Calculated properties

We ran rVV10 on Mg2Al2S3Te2 in P-3m1 and found that its softest optical mode frequency at q = 0 (negative if unstable) is 31.49 cm-1.
We ran DFT-HSE06 on the (110) surface of Fe4Ge in I4/m (4.4 Å film) and found that its work function φ is 3.79 eV.
When the (100) surface of Ca2 Hf1 O4 in Pbam, no. 55 (thickness t = 5.7 Å) is calculated with PET-OMat-S (machine-learned potential), the surface energy per unit area is 1.38 J/m2.
We ran DFT-r2SCAN on the (010) surface of CrCoP in Pnma (5.2 Å film) (remark: doubtful) and found that its work function φ is 4.63 eV.
When K3RbLi4Te4 in I4mm is calculated with optB88-vdW (remark: doubtful: it includes the strain energy of another functional's geometry), the RbLiTe–KLiTe mixing energy (P4/nmm endmembers as reference) is 3.072 meV atom⁻¹.
We ran DFT-r2SCAN on Bi1 F1 O2 Pb1 in P21/m, no. 11 and found that its cell volume per atom is 18.2 Å^3/atom.
When Ir1 La6 Ni1 in P-1, no. 2 is calculated with DFT-HSE06, the calculated bandgap energy is 0.00 eV.
We ran DFT-HSE06 on substitutional gold on the magnesium site in F6 Mg1 Ti1 in Fm-3m, no. 225 (on 1 of 8 sublattice sites) (remark: doubtful) and found that its calculated maximum bandgap in the neighbourhood of the Fermi energy is 3.057 eV.
We ran DFT-HSE06 on substitutional antimony on the phosphorus site in Au1 Li1 P2 in C2/m, no. 12 (8.33% Sb doping) and found that its calculated maximum bandgap in the neighbourhood of the Fermi energy is 0.734 eV and its calculated energy of the lowest unoccupied state relative to the highest occupied state is 0.734 eV.
When the (100) surface of AgNbSe3 in Cmcm (5.2 Å film) is calculated with r²SCAN+SOC, the electronic density of states near the Fermi level (within about 0.2 eV) is 0.507 states/eV per atom.
We ran DFT-PBEsol on substitutional nickel on the cobalt site in Co1 Ir1 La1 Si2 in I-4m2, no. 119 (on 1 of 5 sublattice sites) and found that its ΔE_sub is 0.13 eV.
We ran DFT-r2SCAN on substitutional silicon on the aluminum site (next to 4 P) in Al3 In1 P3 Sb1 in R3m, no. 160 (on 1 of 12 sublattice sites) and found that its ΔE_sub is 2.17 eV.
When a (010) film of Bi2InSbTe6 (about 10 Å thick (on the ordered crystal's own axes), with V for the outermost Sb) is calculated with DFT-PBEsol, the magnetic moment is 0.20 μB/atom.
We ran DFT-PBEsol on Fe2Pd6Cu in Fmmm and found that its electronic density of states near the Fermi level (within about 0.2 eV) is 0.833 states/eV per atom, its spin polarization P close to the Fermi level is -63.23 % and its highest spin moment of any atom is 3.214 Bohr magnetons.
We ran HSE06+D3(BJ) on substitutional bismuth on the platinum site (site 1 of 2) in Pt3 S8 V1 in P-3m1, no. 164 (on 1 of 9 sublattice sites) and found that its electronic density of states near the Fermi level (within about 0.4 eV) is 0.147 states/eV per atom, its spin polarization P close to the Fermi level is 68.74 % and its highest spin moment of any atom is 1.206 Bohr magnetons.
We ran DFT-r2SCAN on Co1 Ru8 in C2/m, no. 12 and found that its cell parameter a is 8.803 Å, its b is 7.963 Å, its cell length c is 3.757 Å, its theoretical density is 12.09 g/cm3, its average distance from each atom to its closest neighbor is 2.633 Å and its average distance between Co and its 12 nearest neighbours is 2.641 Å.
We ran DFT-r2SCAN on the (110) surface of Se1 Th1 in Pm-3m, no. 221 (thickness t = 15.3 Å) and found that its work function φ is 2.32 eV.
We ran r²SCAN+SOC on the (100) surface of Cu3Sn in I4/mmm (9.6 Å film) and found that its calculated bandgap energy is 0.00 eV. Measurements on bulk Cu3Sn (Cmcm) find a band gap of 0 eV (metallic, no gap).
We ran PBE0 on Bi1 Rh1 S1 in P213, no. 198 and found that its calculated bandgap energy is 1.60 eV.
When the (10-10) surface of LiPrGe in P-62m (6.2 Å film) is calculated with DFT-r2SCAN (remark: doubtful: the cell isn't fully relaxed), the highest spin moment of any atom is 2.133 Bohr magnetons.
We ran DFT-r2SCAN on the (110) surface of Ag1 Cu1 Y1 in I4mm, no. 107 (thickness t = 5.0 Å) and found that its average distance from each atom to its closest neighbor is 2.674 Å, its z_max − z_min of the slab's atomic positions is 2.857 Å and its shortest interatomic contact is 2.614 Å.
We ran DFT-PBEsol on the (101) surface of Ga4 Nb2 Ti1 in I4/mmm, no. 139 (thickness t = 12.6 Å) and found that its work function φ is 4.54 eV.
We ran DFT (LDA) on a 2D sheet of Co1 Mn1 Te2 in P-4m2, no. 115 (1-layer) (remark: doubtful: the cells may be in different spin or electronic states, so their differences needn't come from the stated change) and found that its work function φ is 4.63 eV.
We ran WC on the (001) surface of Pt3 Sn4 in C2/m, no. 12 (thickness t = 16.2 Å) (remark: doubtful: it includes the strain energy of another functional's geometry) and found that its surface energy per unit area is 0.91 J/m2.
When the (001) surface of Ag4 Au1 in I4/mmm, no. 139 (thickness t = 10.3 Å) is calculated with r²SCAN+SOC, the electronic density of states near the Fermi level (within about 0.2 eV) is 0.245 states/eV per atom.
We ran PBEsol+DMFT on a neutral Se vacancy in Y2MnSe4 in Fd-3m (28-atom cell) and found that its maximum PM-phase persistent d-shell moment is 4.841 Bohr magnetons and its largest instantaneous d-shell magnetic moment is 4.858 Bohr magnetons.
We ran DFT-PBEsol on substitutional chlorine on the carbon site in Al1 C1 N1 Nb1 in P3m1, no. 156 (on 1 of 9 sublattice sites) and found that its ΔE_sub is -0.66 eV.
We ran DFT-r2SCAN on Ga4Al2PSb2As3 in P1 and found that its average electron effective mass is 0.10 m_0.
When substitutional tin on the lanthanum site (6-fold site) in La4 O12 Ti3 in R-3, no. 148 (on 1 of 8 sublattice sites) is calculated with HISS, the calculated maximum bandgap in the neighbourhood of the Fermi energy is 2.601 eV, the calculated energy of the lowest unoccupied state relative to the highest occupied state is 1.619 eV, the net magnetic moment of the simulation cell (spin only) is 1 Bohr magnetons and the highest spin moment of any atom is 0.265 Bohr magnetons. When undoped La4 O12 Ti3 (R-3) is measured, the band gap is 3.9 eV (powder, diffuse reflectance).
When Hf substituting for Zr (site 2 of 2) in Zr4AuC2As in P-6m2 (1 in 16) is calculated with DFT-PBEsol, the ΔE_sub is 0.00 eV.
When a neutral iridium-site vacancy (site 2 of 3) in Ir3 Ti4 in P-1, no. 2 (28 atoms/cell) is calculated with DFT-HSE06, the electronic density of states near the Fermi level (within about 0.4 eV) is 0.472 states/eV per atom.
When the (110) surface of In2 La3 Zn1 in P4/mmm, no. 123 (thickness t = 10.6 Å) is calculated with WC, the work function φ is 2.34 eV.